First-principles data

Within r²SCAN, MgAl<sub>2</sub>O<sub>4</sub> (magnesium aluminum oxide) (space group Cmmm, No. 65) is found to have a bulk modulus of 154 GPa. In experiments on MgAl2O4 (cubic spinel, Fd-3m), the bulk modulus is 200 GPa (Brillouin spectroscopy).

Pt<sub>4</sub>CuIn<sub>4</sub> (space group P-6m2, No. 187) was studied in r²SCAN, where its bulk modulus equals 137 GPa.